{"compound": "Ba4Zr3SnO12", "space_group": "P4/mmm", "system": "+2% (001) biaxial strain", "method": "PBEsol", "lattice constant a [Å]": 4.256, "lattice constant c [Å]": 16.45, "density [g/cm³]": 6.318, "mean distance to the nearest neighbour [Å]": 2.259, "shortest distance from Ba to its first shell of neighbours [Å]": 2.927, "longest distance from Ba to its first shell of neighbours [Å]": 3.010}
{"compound": "Ti4CoNiCu2", "space_group": "P4mm", "method": "PBE", "lattice constant a [Å]": 3.082, "lattice constant c [Å]": 11.79, "density [g/cm³]": 6.466, "mean distance to the nearest neighbour [Å]": 2.556, "shortest distance from Ni to its first shell of neighbours [Å]": 2.528, "longest distance from Ni to its first shell of neighbours [Å]": 3.082}
{"compound": "Ge7Si5", "space_group": "C2", "method": "PBEsol", "lattice constant a [Å]": 12.44, "lattice constant b [Å]": 5.561, "lattice constant c [Å]": 7.866, "density [g/cm³]": 4.174, "mean distance to the nearest neighbour [Å]": 2.386, "β of the conventional cell [°]": 108.4}
{"compound": "Ta2Se5", "space_group": "Cmmm", "system": "at 1.5 GPa", "method": "PBE", "lattice constant a [Å]": 5.134, "lattice constant b [Å]": 15.35, "lattice constant c [Å]": 4.983, "density [g/cm³]": 6.400, "mean distance to the nearest neighbour [Å]": 2.503, "shortest distance from Ta to its first shell of neighbours [Å]": 2.466}
{"compound": "Nb2MoRu9", "space_group": "P4/mmm", "system": "at p = 2 GPa", "method": "r2SCAN", "lattice constant a [Å]": 3.848, "lattice constant c [Å]": 11.58, "density [g/cm³]": 11.54, "mean distance to the nearest neighbour [Å]": 2.702, "shortest distance from Ru to its first shell of neighbours [Å]": 2.687, "longest distance from Ru to its first shell of neighbours [Å]": 2.774}
{"compound": "La4Y2O9", "space_group": "R3", "method": "PBEsol", "lattice constant a [Å]": 6.620, "lattice constant c [Å]": 17.88, "density [g/cm³]": 6.442, "mean distance to the nearest neighbour [Å]": 2.326, "shortest distance from Y to its first shell of neighbours [Å]": 2.218, "longest distance from Y to its first shell of neighbours [Å]": 2.248}
{"compound": "Ga4PAsSb2", "space_group": "Cm", "method": "PBEsol", "lattice constant a [Å]": 13.63, "lattice constant b [Å]": 4.128, "lattice constant c [Å]": 7.143, "density [g/cm³]": 5.272, "mean distance to the nearest neighbour [Å]": 2.461, "β of the conventional cell [°]": 100.1}
{"compound": "BaSm2FeS5", "space_group": "I4/mcm", "method": "PBE", "lattice constant a [Å]": 7.807, "lattice constant c [Å]": 13.45}
{"compound": "Mn5Pt2Pd3", "space_group": "P2/m", "system": "+2.4% (010) biaxial strain", "method": "PBE", "lattice constant a [Å]": 7.038, "lattice constant b [Å]": 2.915, "lattice constant c [Å]": 7.634, "density [g/cm³]": 10.50, "mean distance to the nearest neighbour [Å]": 2.730, "shortest distance from Pt to its first shell of neighbours [Å]": 2.721}
{"compound": "calcite CaCO3", "space_group": "R-3c", "method": "PBEsol", "lattice constant a [Å]": 5.007, "lattice constant c [Å]": 16.86, "density [g/cm³]": 2.725, "mean distance to the nearest neighbour [Å]": 1.506, "shortest distance from Ca to its first shell of neighbours [Å]": 2.350, "longest distance from Ca to its first shell of neighbours [Å]": 2.350, "experimental value": "a = 4.991, c = 17.09 Å (hexagonal axes, powder, phase in biochar gasified at 600 C, XRD Rietveld refinement), density 2.71 g/cm³ (calcite, at STP)"}
{"compound": "CoFe", "space_group": "Imma", "method": "PBEsol", "lattice constant a [Å]": 2.784, "lattice constant b [Å]": 3.949, "lattice constant c [Å]": 7.932, "density [g/cm³]": 8.742, "mean distance to the nearest neighbour [Å]": 2.411, "shortest distance from Co to its first shell of neighbours [Å]": 2.411, "experimental value": "CoFe (wairauite, Pm-3m): density 8.23 g/cm³ (calculated from X-ray cell)"}
{"compound": "Ga2AlN3", "space_group": "P3m1", "system": "+3% biaxial strain in the (0001) plane", "method": "PBEsol", "lattice constant a [Å]": 3.247, "lattice constant c [Å]": 7.626, "density [g/cm³]": 4.973, "mean distance to the nearest neighbour [Å]": 1.935, "shortest distance from N to its first shell of neighbours [Å]": 1.893, "longest distance from N to its first shell of neighbours [Å]": 1.978}
{"compound": "Ga4AlN5", "space_group": "I-4", "method": "PBEsol", "lattice constant a [Å]": 7.071, "lattice constant c [Å]": 4.473, "density [g/cm³]": 5.583, "mean distance to the nearest neighbour [Å]": 1.918}
{"compound": "CaNiSi2O6", "space_group": "C2/c", "method": "PBE", "lattice constant a [Å]": 9.884, "lattice constant b [Å]": 8.991, "lattice constant c [Å]": 5.296, "density [g/cm³]": 3.690, "mean distance to the nearest neighbour [Å]": 1.745, "β of the conventional cell [°]": 106.3, "experimental value": "a = 9.734, b = 8.891, c = 5.228 Å (single crystal, single-crystal X-ray diffraction, on the paper's own axes)"}
{"compound": "AgCu2In", "space_group": "F-43m", "method": "r2SCAN", "lattice constant a [Å]": 6.275, "density [g/cm³]": 9.402, "mean distance to the nearest neighbour [Å]": 2.717, "shortest distance from Cu to its first shell of neighbours [Å]": 2.717, "longest distance from Cu to its first shell of neighbours [Å]": 2.717}
{"compound": "ZrSiC2", "space_group": "P63mc", "system": "+2% biaxial strain in the (0001) plane", "method": "PBEsol", "lattice constant a [Å]": 3.352, "lattice constant c [Å]": 11.11, "density [g/cm³]": 4.403, "mean distance to the nearest neighbour [Å]": 1.982, "shortest distance from Si to its first shell of neighbours [Å]": 1.895, "longest distance from Si to its first shell of neighbours [Å]": 2.013}
{"compound": "Au3Ge", "space_group": "Fm-3m", "system": "at 15 GPa", "method": "r2SCAN", "lattice constant a [Å]": 6.388, "density [g/cm³]": 16.90, "mean distance to the nearest neighbour [Å]": 2.766, "shortest distance from Ge to its first shell of neighbours [Å]": 2.766, "longest distance from Ge to its first shell of neighbours [Å]": 2.766, "change in volume [%]": -8.790}
{"compound": "Heusler AuCuZn2", "method": "PBE", "lattice constant a [Å]": 6.180, "density [g/cm³]": 11.01, "mean distance to the nearest neighbour [Å]": 2.676, "experimental value": "a = 6.127 Å (β″, Heusler (Cu2MnAl type), alloy 25.22 Au, 24.72 Cu, 50.06 at.% Zn)"}
{"compound": "CdZnSSe", "space_group": "P3m1", "system": "+1.5% (11-20) biaxial strain", "method": "r2SCAN", "lattice constant a [Å]": 4.092, "lattice constant c [Å]": 13.68, "density [g/cm³]": 4.910, "mean distance to the nearest neighbour [Å]": 2.455, "shortest distance from Cd to its first shell of neighbours [Å]": 2.536, "longest distance from Cd to its first shell of neighbours [Å]": 2.661}
{"compound": "TiSiC2", "space_group": "P3m1", "system": "+1% (0001) biaxial strain", "method": "PBEsol", "lattice constant a [Å]": 3.210, "lattice constant c [Å]": 10.51, "density [g/cm³]": 3.540, "mean distance to the nearest neighbour [Å]": 1.940, "shortest distance from C to its first shell of neighbours [Å]": 1.892, "longest distance from C to its first shell of neighbours [Å]": 2.071}
{"compound": "ScAlO3", "space_group": "R-3c", "method": "r2SCAN", "lattice constant a [Å]": 5.118, "lattice constant c [Å]": 12.45, "density [g/cm³]": 4.230, "mean distance to the nearest neighbour [Å]": 1.911, "experimental value": "ScAlO3 (perovskite, Pnma): density 4.28 g/cm³"}
{"compound": "SiGe", "space_group": "P2/c", "system": "+3% (001) biaxial strain", "method": "PBE", "lattice constant a [Å]": 2.855, "lattice constant b [Å]": 7.333, "lattice constant c [Å]": 3.745, "density [g/cm³]": 4.613, "mean distance to the nearest neighbour [Å]": 2.549, "shortest distance from Si to its first shell of neighbours [Å]": 2.475}
{"compound": "CsGeClI2", "space_group": "P4/mmm", "method": "PBEsol", "lattice constant a [Å]": 5.920, "lattice constant c [Å]": 5.176, "density [g/cm³]": 4.529, "mean distance to the nearest neighbour [Å]": 3.006}
{"compound": "Pt4GeSi3", "space_group": "Pm", "system": "-2.4% (100) biaxial strain", "method": "PBE", "lattice constant a [Å]": 5.879, "lattice constant b [Å]": 3.571, "lattice constant c [Å]": 5.887, "density [g/cm³]": 12.59, "mean distance to the nearest neighbour [Å]": 2.443, "shortest distance from Pt to its first shell of neighbours [Å]": 2.427}
{"compound": "Ta2NbVO10", "space_group": "Pm", "system": "-1% (100) biaxial strain", "method": "r2SCAN", "lattice constant a [Å]": 3.951, "lattice constant b [Å]": 3.742, "lattice constant c [Å]": 12.57, "density [g/cm³]": 5.947, "mean distance to the nearest neighbour [Å]": 1.822, "shortest distance from V to its first shell of neighbours [Å]": 1.599}
{"compound": "TaNb4C5", "space_group": "C2/m", "system": "uniaxial [010] strain of -1.5%", "method": "PBEsol", "lattice constant a [Å]": 10.49, "lattice constant b [Å]": 3.096, "lattice constant c [Å]": 7.741, "density [g/cm³]": 9.319, "mean distance to the nearest neighbour [Å]": 2.209, "shortest distance from C to its first shell of neighbours [Å]": 2.203}
{"compound": "Mo3VS8", "space_group": "Pmm2", "method": "PBE+D3(BJ)", "lattice constant a [Å]": 3.148, "lattice constant b [Å]": 11.86, "lattice constant c [Å]": 5.458, "density [g/cm³]": 4.850, "mean distance to the nearest neighbour [Å]": 2.374, "shortest distance from V to its first shell of neighbours [Å]": 2.338}
{"compound": "CrTeMoO9", "space_group": "Amm2", "method": "PBE", "lattice constant a [Å]": 3.655, "lattice constant b [Å]": 5.496, "lattice constant c [Å]": 16.50, "density [g/cm³]": 4.202, "mean distance to the nearest neighbour [Å]": 1.777}
{"compound": "AlNi", "space_group": "R-3m", "method": "PBEsol", "lattice constant a [Å]": 2.701, "lattice constant c [Å]": 11.58, "density [g/cm³]": 5.832, "mean distance to the nearest neighbour [Å]": 2.482, "shortest distance from Al to its first shell of neighbours [Å]": 2.482, "longest distance from Al to its first shell of neighbours [Å]": 2.701, "experimental value": "AlNi (Pm-3m): density 5.86 g/cm³"}
{"compound": "Sr3BVO7", "space_group": "P63mc", "method": "PBE+U", "lattice constant a [Å]": 5.417, "lattice constant c [Å]": 14.53}
{"compound": "Cd3RhCrO6", "space_group": "R-3c", "method": "PBE+U", "lattice constant a [Å]": 9.890, "lattice constant c [Å]": 10.61}
{"compound": "SnMoO5", "space_group": "Pm", "method": "PBEsol", "lattice constant a [Å]": 3.805, "lattice constant b [Å]": 3.742, "lattice constant c [Å]": 6.678, "density [g/cm³]": 5.192, "mean distance to the nearest neighbour [Å]": 1.878, "β of the conventional cell [°]": 97.54}